Formula & Symmetry & experiment & Method & Atomic volume [Å³ per atom] \\
\hline
AuI & P42/ncm & volume 32.48 Å³/atom (diffraction) & SCAN & 33.4 \\
PtAs$_{2}$ & Pa-3, no. 205 & volume 17.70 Å³/atom (diffraction) & optB88-vdW & 18.6 \\
chalcopyrite InAgTe$_{2}$ & - & volume 33.02 Å³/atom (diffraction) & DFT-HSE06 & 34.2 \\
AlTa$_{4}$C$_{3}$ MAX phase & - & volume 12.64 Å³/atom (293 K, diffraction) & PBE0 & 12.7 \\